First-principles data

compound; space group; case; method; remark; result; experiment
Ba₂As; #62; neutral missing Ba atom (VBa) (10-fold site), supercell of 24 atoms, under arsenic-rich conditions; PET-OMat-S (machine-learned potential); -; energy of formation -1.37 eV; -
InCdBr₃; #62; S replacing Br (SBr) (2-fold site), 1/24 substitution; LDA; doubtful: it includes the strain energy of another functional's geometry; substitutional energy 1.63 eV; -
MnB; #63; (100) surface plane, d_slab = 5.8 Å; PBEsol; -; surface energy γ 3.91 J m-2; -
YTaN2O; Pmc21; Lu substituting for Y (next to 6 N and 2 O), 1 in 8; HSE06; -; "calculated largest eigenvalue gap in the neighborhood of the Fermi level 2.436 eV; calculated energy separation between the highest filled and lowest empty states 2.436 eV"; undoped YTaN2O (alloy, Pnma): band gap = 2.1 eV (diffuse reflectance)
PdAl₂; #225; In replacing Al (InAl), 1/32 substitution; HSE06; doubtful; density of states N(E) averaged over approximately E_F ± 0.4 eV 0.282 states/eV per atom; -
GdTe₂; #129; (100) surface plane, d_slab = 8.8 Å; HSE06; -; calculated E_g 0.75 eV; -
CaAuZn₂; #63; (010) surface plane, d_slab = 9.9 Å; r2SCAN; -; "nearest-neighbor distance averaged over all atoms 2.673 angstrom; slab thickness between the outermost nuclei 8.277 angstrom; shortest interatomic contact 2.526 angstrom"; -
YCuAs2; I4/mmm; (100) surface, 7.7 Å film; r2SCAN; -; work function φ 4.51 eV; -
BaIrRhSi2; I-4m2; -; PBEsol; -; density of states N(E) averaged over approximately E_F ± 0.2 eV 0.266 states/eV per atom; -
Sc₂In₃GaN₆; #12; -; r2SCAN; -; E_f -0.66 eV atom⁻¹; -
karrooite (MgTi2O5); Cmcm; Ru substituting for Ti, 1 in 12; PBEsol; -; total magnetic moment per cell 2 μ_B; -
HfZr2TiS8; Pm; sheet, 2 layers; HISS; -; EA 5.34 eV; -
Sc₂ZnAl₃; #25; neutral missing Sc atom (VSc) (next to 10 Al, 2 Sc and 2 Zn), 36-atom cell, chemical potentials of the pure elements; TM; doubtful: it includes the strain energy of another functional's geometry; energy of formation 3.34 eV; -
ScHfZr₂; #62; Ta replacing Zr (TaZr) (site 2 of 2), 1/16 substitution; optB88-vdW; -; density of states N(E) averaged over approximately E_F ± 0.4 eV 1.032 states/eV per atom; -
Hf₅ZrC₄N₂; #156; neutral C on the N site (CN) (site 1 of 2), 48-atom cell, chemical potentials of the pure elements; r2SCAN+SOC; doubtful: it includes the strain energy of another functional's geometry; energy of formation 1.64 eV; -
Hf4SnS7Se3; P3m1; neutral Se vacancy (site 2 of 3), 45-atom cell; rVV10; doubtful: the moment doesn't fit the electron count, so bands are partly filled on this k-mesh; "total magnetic moment per cell 1.582 μ_B; highest spin moment of any atom 0.210 μ_B"; -
zircon-type ZrSiO₄; -; C replacing O (CO), 1/24 substitution; HSE06; -; substitutional energy 8.85 eV; -
ScPb₂BiO₆; #14; (010) surface plane, d_slab = 11.7 Å; r2SCAN+rVV10; -; valence band maximum below the vacuum level 6.02 eV; -
Y₂Sc₂Ge₂N; #139; (100) surface plane, d_slab = 4.3 Å; HSE06; doubtful: it includes the strain energy of another functional's geometry; surface energy γ 1.40 J m-2; -
Au₃TaSe₄; #215; Zr replacing Ta (ZrTa), 1/4 substitution; r2SCAN; -; "lattice parameter a 6.094 angstrom; mean distance between the dopant and its 4 nearest neighbours 2.599 angstrom; per-atom volume change ΔV/V_0 0.758 %"; -
Ca₂Zn₂Bi₃; #2; neutral Ca on the Zn site (CaZn) (site 2 of 2), simulation box of 28 atoms; HSE06; doubtful: the average over energy may be far from the value at the Fermi level itself, and can even change the other way; density of states N(E) averaged over approximately E_F ± 0.4 eV 0.051 states/eV per atom; -
ZrW₂Cr₃N₆; #149; -; PBEsol; -; cell volume per atom 9.4 Å³/atom; -
Cu₃AsS₄; #215; Sb replacing S (SbS), 1/16 substitution; r2SCAN; -; substitutional energy 1.42 eV; -
NaBaGaF₆; #149; -; evGW0@r2SCAN; -; "calculated largest eigenvalue gap in the neighborhood of the Fermi level 10.72 eV; calculated energy separation between the highest filled and lowest empty states 10.72 eV"; -
SrMnZrN3; P21/m; (110) surface, 9.0 Å film; HSE06; doubtful; EA 2.37 eV; -
LaIr2Ga2; P4/nmm; -; optB86b-vdW; -; density of states N(E) averaged over approximately E_F ± 0.2 eV 0.464 states/eV per atom; -
FeCoNi₄; #6; -; HSE06; -; net spin moment 1.29 μB per atom; -
Ti₄VMo; #38; -; HISS; doubtful: the cell and its end members may not have kept one structure; mixing energy relative to V₅Mo and Ti₅Mo in the Cmmm structure 95.45 meV per atom; -
Cd5ZnS2Te4; P3m1; neutral Cd interstitial, 48-atom cell, from the pure elements; r2SCAN; -; energy of formation 1.94 eV; -
SrVSi₂O₇; #63; S replacing O (S(O)) (site 4 of 4), 1/28 substitution; HSE12s; -; "calculated largest eigenvalue gap in the neighborhood of the Fermi level 4.975 eV; calculated energy separation between the highest filled and lowest empty states 4.975 eV; total magnetic moment per cell 4 μ_B; highest spin moment of any atom 0.818 μ_B"; -
PdZn₅; #65; -; r2SCAN+SOC; doubtful: it includes the strain energy of another functional's geometry; E_f -0.24 eV atom⁻¹; -
ZrTi₄; #87; (101) surface plane, d_slab = 10.5 Å; r2SCAN; -; "nearest-neighbor distance averaged over all atoms 2.760 angstrom; slab thickness between the outermost nuclei 9.232 angstrom; shortest interatomic contact 2.667 angstrom"; -